Simulation summary

Within r²SCAN+rVV10, the sodium lanthanum oxide Na3LaO3 (space group R-3, #148) is found to have a density of 3.93 g/cm³, an energy above competing phases of 56 meV/atom and a cohesive energy of 4.52 eV/atom.
Within HSE06, Rb2CuVSe4 (space group Fddd) is found to have a calculated band gap of 1.96 eV.
The (0001) surface of nickel vanadium oxide NiV3O6 (space group R3, #146) was studied in r2SCAN, where its surface energy equals 1.30 J/m2.
Within r2SCAN, interstitial H in NdMgNi4 (space group F-43m) (remark: 4f moments left out) is found to have a binding energy of one added H atom of 0.35 eV, a volume that one added H atom takes up of 4.4 Å³ and a change of the cell's net moment with one H atom added of -0.64 μB.
HLuO2 (space group P2_1/m, #11) was studied in r2SCAN, where its net magnetic moment equals 0.00 μB/atom.
The (112) surface of lanthanum iridium carbide LaIrC2 (space group P4_1, #76) was studied in r2SCAN, where its surface energy equals 1.22 J/m2.
Cd2Cu2GeS10Zn5 (space group C2, #5) was studied in r²SCAN+rVV10, where its formation energy equals -0.76 eV/atom.
Within r2SCAN, ordered Hg0.25Cd0.5Zn0.25O (space group I-4, #82) is found to have a density of 7.51 g/cm³, an energy above competing phases of 111 meV/atom and a cohesive energy of 2.97 eV/atom.
Within HSE06, B3Se2S (space group C2/m) is found to have a calculated least direct gap of 4.22 eV, a calculated band gap with spin-orbit coupling of 3.44 eV, a density of 3.47 g/cm³ and an energy above competing phases of 20 meV/atom.
Within r²SCAN+U, the cesium copper molybdenum oxide CsCuMo2O8 (space group P-3, #147) is found to have a volume of 17.3 Å³/atom.
Within r²SCAN+rVV10, the potassium zinc telluride K2Zn5Te6 (space group P-4m2, #115) is found to have a density of 5.06 g/cm³, an energy above competing phases of 55 meV/atom and a cohesive energy of 2.61 eV/atom.
the magnesium zinc oxide Mg2ZnO3 (space group Immm, #71) was studied in a hybrid's calculation of manganese's light (HSE06 ΔSCF on r²SCAN+U's structure, scaled to measurement), where its energy of Mn²⁺'s emission equals 1.66 eV.
the cesium strontium tantalum oxide Cs2SrTa2O7 (space group I4/mmm, #139) was studied in r²SCAN+rVV10, where its volume equals 15.9 Å³/atom.
Within r2SCAN, the (201) surface of actinium nickel arsenide AcNi2As2 (space group Pnma, #62) (treated as non-magnetic) is found to have a surface energy of 1.06 J/m2.
Within r2SCAN, AgAl4 (space group R-3m) is found to have a net magnetic moment of 0.00 μB/atom.
Au4Bi6C9Zr12 (space group C2/m, #12) was studied in r2SCAN, where its density equals 9.27 g/cm³, its energy above competing phases equals 35 meV/atom, its cohesive energy equals 6.02 eV/atom and its states at Fermi level equals 0.25 per eV per atom.
Within r2SCAN, the rubidium titanium molybdenum nitride Rb2Ti30Mo6N39 (space group P-31m, #162) is found to have a net magnetic moment of 0.00 μB/atom.
The (11-20) surface of sodium tin nitride NaSnN (space group R3m, #160) (slab: large) was studied in the study of adsorption in HSE06+D4 (starting from r²SCAN's structures), where its adsorption energy of H by HSE06+D4 equals -1.27 eV.
The (110) surface of Zn15GeS16 (space group I-43m) was studied in r2SCAN, where its surface energy equals 0.39 J/m2.
the Ra-Rh-Al compound RaRhAl4 (space group P4/nbm, #125) was studied in r2SCAN, where its formation energy equals -0.31 eV/atom.
The (001) surface of manganese phosphide Mn3P (space group I-4, #82) was studied in r2SCAN, where its work function equals 4.28 eV.
Within r2SCAN, Hf3N4 (space group Pnma) is found to have a shear modulus of 129 GPa and a Young's modulus of 329 GPa.
Within r2SCAN, the cobalt nickel silicide CoNiSi2 (space group P2_1, #4) is found to have a shear modulus of 102 GPa and a Young's modulus of 267 GPa.
the Ca-Tc-Ir compound Ca12TcIr11 (space group P-31m, #162) was studied in r2SCAN, where its volume equals 24.4 Å³/atom.